First-principles data

## hcp aluminum (P63/mmc), (10-10) slab, 9.9-Å-thick slab
revPBE results
surface energy: 0.77 J/m2
experiment: Al (fcc, Fm-3m): mean surface energy = 1.14 J/m²

## ordered SnS1.25Se0.75 (P1), P_S (site 5 of 5), sublattice concentration 1/10
HSE03 results
computed widest gap near the Fermi level: 0.411 eV
net spin moment of the cell: 1 μB
largest spin moment on one atom: 0.249 μB
experiment: undoped SnS1.25Se0.75 (alloy, P-3m1): optical gap = 1.71 eV (300 K, piezoreflectance)

## TiCr2Mo3N6 (P-31m)
MACE-MPA-0 (machine-learned potential) results
bulk modulus: 410 GPa

## Nb3MoS8 (Cm)
rev-vdW-DF2 results
formation energy: -1.19 eV/atom

## ordered In0.5Al0.5P0.75As0.25 (Cm)
PBEsol results
electron effective mass: 0.09 m_e

## LiCo2 (P63/mmc), neutral V_Co (site 1 of 2), Li-rich limit, 36-atom supercell
r²SCAN results
remark: doubtful: it includes the strain energy of another functional's geometry
formation energy: 1.24 eV

## HfZrZn, film with its surfaces parallel to the (110) planes, t ≈ 9 Å, outermost Zn atoms replaced with Cd
PBEsol results
work function: 4.28 eV

## ordered Ge0.625Si0.375 (P3m1), neutral V_Si (site 3 of 3), 32-atom simulation cell
PBEsol results
mean outward shift of the defect site's first shell of neighbours: -0.163 Å
largest shift of a host atom: 0.377 Å

## ordered Hf0.5Zr0.5C (P4/mmm), B_C (next to 2 Hf and 4 Zr), sublattice concentration 1/16
r²SCAN results
density of states within about 0.4 eV of the Fermi level: 0.152 states/eV per atom

## VNbO5 (C2/m)
r²SCAN results
electron effective mass: 0.68 m_e

## potassium (K), film with its surfaces parallel to the (0001) planes, t ≈ 8 Å, outermost K atoms replaced with Rb
PBE results
density of states within about 0.2 eV of the Fermi level: 0.773 states/eV per atom

## ordered Hf0.5Zr0.5N (P-6m2), neutral O_i, 36-atom simulation cell
PBEsol results
density of states within about 0.4 eV of the Fermi level: 0.248 states/eV per atom

## ordered NbAs0.5P0.5 (Imm2), (010) slab, 8.5-Å-thick slab
PBEsol results
surface energy: 2.80 J/m2

## InAl3Ga2N6 (Cm)
r²SCAN results
volume: 11.5 Å³/atom

## Sr2TiMoO6 (I4/m)
PBEsol results
density of states within about 0.4 eV of the Fermi level: 0.309 states/eV per atom

## LaPt2GeSi (Pmm2), (010) slab, 6.5-Å-thick slab
PBEsol results
density of states within about 0.2 eV of the Fermi level: 0.671 states/eV per atom

## rhombohedral Sb2Se3 (R-3m), sheet, 2 layers
r2SCAN+D4 results
ionization potential: 5.37 eV
experiment: Sb2Se3 (orthorhombic, Pbnm setting, Pnma): ionisation energy = 5.13 eV ((100) face, XPS valence band edge and secondary electron cut-off)

## PbSi3C4 (P3m1)
PET-OMat-S (machine-learned potential) results
bulk modulus: 164 GPa

## CaMgH4 (P21/m)
r2SCAN+D4 results
remark: doubtful: it includes the strain energy of another functional's geometry
formation energy: -0.46 eV/atom

## Ba4Zr2HfPbO12 (I4/mmm)
SevenNet-0+D3(BJ) (machine-learned potential) results
bulk modulus: 144 GPa

## HgMnTe2 (P-4m2)
PBE results
largest spin moment on one atom: 4.084 μB

## PdPt (P4/nmm)
LDA results
volume: 14.5 Å³/atom

## Nb3SnS8 (Imm2), neutral V_Nb (site 2 of 2), 24-atom simulation cell
PBE+D3(BJ) results
remark: doubtful
density of states within about 0.4 eV of the Fermi level: 0.458 states/eV per atom

## Li4Mg2AuGa (R3m), (11-20) slab, 9.2-Å-thick slab
WC results
remark: doubtful
density of states within about 0.2 eV of the Fermi level: 0.407 states/eV per atom

## LuIn3 (Pm-3m), (111) slab, 10.4-Å-thick slab
PBE results
computed band gap: 0.00 eV
experiment: bulk LuIn3 (Pm-3m): band gap = 0 eV (a metal, no gap)

## Fe2B (I4/mcm), neutral Fe vacancy, 24-atom cell
r²SCAN results
density of states within about 0.4 eV of the Fermi level: 0.471 states/eV per atom
spin polarisation near the Fermi level: -32.01 %
net spin moment of the cell: 33.45 μB
largest spin moment on one atom: 2.555 μB

## silica (SiO2), film with its surfaces parallel to the (100) planes, t ≈ 10 Å, outermost O atoms replaced with Se
PBEsol results
density of states within about 0.2 eV of the Fermi level: 0.070 states/eV per atom

## ordered Hf0.5Zr0.5O2 (Cmmm), (010) slab, 6.9-Å-thick slab
PBEsol results
electron affinity: 3.76 eV

## Ti2Te2P (R-3m)
r2SCAN+rVV10 results
density of states within about 0.2 eV of the Fermi level: 0.410 states/eV per atom

## NbSeSBr2 (P-1)
HSE06@PBE results
computed smallest direct gap: 2.190 eV

## nickel monoaluminide (NiAl) (R-3m), (10-10) slab, 5.5-Å-thick slab
PBE results
computed band gap: 0.00 eV
experiment: bulk NiAl (CsCl structure, Pm-3m): band gap = 0 eV (metallic, no gap)

## ordered ScNbAl0.5Ga1.5Sb2 (Cm)
PBEsol results
mean distance from Ga to its 6 nearest neighbours: 2.815 Å
mean distance from Al to its 6 nearest neighbours: 2.801 Å